Within LDA, CdSc3N (space group Pm-3m) is found to have an enthalpy of formation of -1.21 eV atom⁻¹. Within GGA-PBEsol, ordered Mg0.2Cd0.4Hg0.4S (space group Imm2, orthorhombic) is found to have an enthalpy of formation of -0.62 eV atom⁻¹. Within MS-B86bl, Na2ZnHfSeS3 (space group Cm, monoclinic) (remark: doubtful: it includes the strain energy of another functional's geometry) is found to have an enthalpy of formation of -1.10 eV atom⁻¹. Within PET-OMat-S (machine-learned potential), PtSi2 (space group Fm-3m) is found to have an enthalpy of formation of -0.42 eV atom⁻¹. Within HSE, CaMgGa3 (space group I-4m2, tetragonal) (remark: doubtful: it includes the strain energy of another functional's geometry) is found to have an enthalpy of formation of -0.40 eV atom⁻¹. Sc2NS (space group R3m, rhombohedral) was studied in BEEF-vdW, where its enthalpy of formation equals -1.83 eV atom⁻¹. Within HSE, HfPd (space group P21/m, monoclinic) is found to have an enthalpy of formation of -0.79 eV atom⁻¹. Experimentally, HfPd (Cmcm) has a formation enthalpy of -134.8 kJ/mol (high-temperature mixing calorimetry at 1400 K). Within HSE, A15 Zr3Au (remark: doubtful: it includes the strain energy of another functional's geometry) is found to have an enthalpy of formation of -0.35 eV atom⁻¹. Within PBEsol+D3, Rb3SbF6 (space group R3, rhombohedral) is found to have an enthalpy of formation of -2.80 eV atom⁻¹. ZrAgPdAl (space group F-43m, cubic) was studied in HSE (remark: doubtful: it includes the strain energy of another functional's geometry), where its enthalpy of formation equals -0.59 eV atom⁻¹. Within HSE, ordered MoAs0.4P0.6 (space group P-6m2, hexagonal) is found to have an enthalpy of formation of -0.57 eV atom⁻¹. Cu2ZnSnSeSTe2 (space group Cm, monoclinic) was studied in r2SCAN+D3(BJ)-ATM, where its enthalpy of formation equals -0.36 eV atom⁻¹. Within HSE, Mg4SSe2Te (space group C2/m) is found to have an enthalpy of formation of -1.30 eV atom⁻¹. Within BLYP, Cs2LiIrO6 (space group Fm-3m, cubic) (remark: doubtful: it includes the strain energy of another functional's geometry) is found to have an enthalpy of formation of -1.05 eV atom⁻¹. Within LAK, TaNi3 (space group Pm-3m, cubic) is found to have an enthalpy of formation of -0.07 eV atom⁻¹. stannite Cu2HgGeS4 (space group I-42m, tetragonal) was studied in vdW-DF3-opt1, where its enthalpy of formation equals -0.38 eV atom⁻¹.